First-principles data

Q: What does PET-MAD-S 1.6+D3(BJ) (machine-learned potential) give for NaPbSb (P6₃mc) (remark: without LO-TO splitting)?
A: The ω_max(Γ) is 162 cm^-1.

Task: estimate the DFT-HSE06 result for LiLaPtSn (F-43m) (on the lattice of LiScPtSn).
Answer: theoretical band gap E_g 1.34 eV

Q: What does PBEsol+DMFT give for FeB-type titanium monosilicide (biaxially strained by -1% in the (001) plane)?
A: The largest screened d-shell local moment in the paramagnetic phase is 0.039 μB, the largest equal-time local magnetic moment of any d shell is 1.638 μB and the effective mass enhancement is 1.135.

Task: estimate the DFT-PBEsol result for Ba₂ZnCu (P4/mmm).
Answer: electron-phonon resistivity at 300 K 51.8 micro-ohm cm

Task: estimate the PBEsol+D3(BJ) result for calcium hexafluoroplumbate (R-3).
Answer: theoretical minimum direct energy gap 2.794 eV

Task: estimate the SCAN result for Rb₂K₂BeAsP (R3m).
Answer: hole effective mass m_h* harmonically averaged over directions 1.912 mₑ

In the lab, unstrained MgAl2O4 (Fd-3m) shows an electronic permittivity of 2.77 (300 K, infrared reflectance). In the lab, unstrained MgAl2O4 (spinel, Fd-3m) shows a refractive index of 1.719 (at 589 nm, natural mineral).
Q: What does r2SCAN+D3(BJ)-ATM give for CaTi2O4-type magnesium aluminate (under uniaxial strain of +2.25% in the [100] direction, other dimensions fixed)?
A: The relative permittivity ε_r (electronic contribution, averaged over directions) is 3.113 and the long-wavelength index of refraction (isotropic average) is 1.764.

Q: What does DFT (LDA) give for α-cristobalite-like CO2 (P41212)?
A: The formation energy is -1.22 eV/atom.

Q: What does DFT-PBEsol give for Li6ZrSn (Amm2)?
A: The lowest zone-centre optic mode frequency (negative when imaginary) is 73.80 cm^-1.

Task: estimate the DFT-PBEsol result for Ba4Mg2BiAsSb2 (Pm).
Answer: theoretical minimum direct energy gap 0.585 eV

Q: What does DFT-r2SCAN give for CdHgS2 (Pmn21)?
A: The ρ is 6.091 g/cm3, the average distance from each atom to its closest neighbor is 2.549 Å, the lattice parameter a is 4.179 Å, the unit cell dimension b is 8.340 Å, the cell parameter along the c axis is 5.900 Å and the mean distance between the sulfur site and the 4 closest atoms is 2.556 Å.

Task: estimate the DFT-HSE06 result for zirconium nitride (P-62m) (biaxially strained by +1.2% in the (0001) plane).
Answer: electronic DOS in a window of about ±0.2 eV centered on the Fermi energy 0.581 states/eV per atom, strain-induced change in total energy 5.285 meV/atom and avg. in-plane stress (+ = tension) 4.996 GPa